Calculated properties

Within HSE06, Zn2SSe (P3m1) is found to have a computed energy gap of 2.53 eV. β-NaFeO2-type magnesium silicon nitride (biaxially strained by -1.2% in the (010) plane) was studied in PBE0@PBE, where its computed energy gap equals 6.30 eV. Experimentally, unstrained MgSiN2 (wurtzite-type superstructure, orthorhombic, Pna21) has a band gap of 5.6 eV (powder, X-ray absorption and emission spectroscopy). Within HSE06, KLiSe (P4/nmm) (+1.6% uniaxial strain along [100], other dimensions held) is found to have a computed energy gap of 3.56 eV. NaCl-type lanthanum mononitride was studied in rSCAN (remark: doubtful: so small a gap may close between the k-points), where its computed energy gap equals 0.04 eV.